AlGaMgO4 in R3m, (11-20) surface, 6.3 Å thick film
functional: PBE
ionization energy: 6.13 eV

InBAsP in Pmn21, (100) surface, 7.4 Å thick film
functional: PBEsol
ionization energy: 5.23 eV

ordered CuCl0.5Br0.5 in Pmc21, (010) surface, 19.8 Å thick film
functional: LDA
ionization energy: 5.18 eV

CdZn3S2Se2 in P3m1, (11-20) surface, 4.0 Å thick film
functional: PBE
ionization energy: 6.01 eV

zinc-blende GaP, (110) surface, 5.8 Å thick film
functional: PBE0@PBE
ionization energy: 6.19 eV
measured: ionisation energy 6.01 eV ((110) face)

ordered Hf0.5Ti0.5O2, (001) film, with a thickness of about 7 Å, orientation given in the ordered crystal's own axes
functional: TPSS
ionization energy: 7.19 eV

CuPt-ordered InGaSb2 in R3m, (11-20) surface, 6.8 Å film
functional: HSEsol
ionization energy: 5.04 eV

rock-salt MgSe in Fm-3m, (001) surface, 10.9 Å thick film
functional: HSE06@PBE
ionization energy: 5.92 eV

A-type Y2O3 in P-3m1, (0001) surface, 11.8 Å thick film
functional: LDA
ionization energy: 6.74 eV

WTe2, sheet
functional: PBE
ionization energy: 4.64 eV

NaLiV2O6 in C2/c, (001) surface, 5.4 Å thick film
functional: PBEsol
ionization energy: 7.13 eV

antifluorite Li2S in Fm-3m, (111) surface, 9.9 Å thick film
functional: revPBE+D3(BJ)
ionization energy: 4.66 eV

GeSi2C2Sn in I-4m2, (100) surface, 3.5 Å thick film
functional: WC
ionization energy: 4.04 eV

TiWO5 in Pmn21, (100) surface, 5.7 Å film
functional: r²SCAN
ionization energy: 7.24 eV

orthorhombic PbCl2, (010) surface, 6.7 Å thick film
functional: WC
ionization energy: 7.35 eV

MgO in Fm-3m, (110) surface, 6.0 Å film
functional: HSE06@PBE
ionization energy: 6.09 eV
measured: MgO (Fm-3m): ionisation energy 6.7 eV (MIES)

MgZnSSe in P3m1, (11-20) surface, 16.1 Å thick film
functional: PBE
ionization energy: 5.98 eV

MgCdSSe in P3m1, (11-20) surface, 6.3 Å thick film
functional: PBE
ionization energy: 6.12 eV

GeBiInTe4 in R3m, sheet, layer count 1
functional: rVV10
remark: doubtful
ionization energy: 5.12 eV

Cd2Zn3S5 in R3m, (11-20) surface, 3.9 Å film
functional: PBEsol
ionization energy: 6.14 eV

ordered Sn0.5Ge0.5 in P21/m, (010) surface, hydrogen-terminated film, 8.8 Å thick
functional: PBE
ionization energy: 4.52 eV

NaI, (110) film, thickness ≈ 11 Å, Rb substituted for the outermost Na
functional: PBEsol
ionization energy: 4.42 eV

SrSO3 in P21/m, (010) surface, 10.5 Å film
functional: HSE06@PBE
ionization energy: 6.83 eV

ordered Mg0.5Zn0.5Se in P3m1, (11-20) surface, 4.1 Å thick film
functional: PW91
ionization energy: 6.31 eV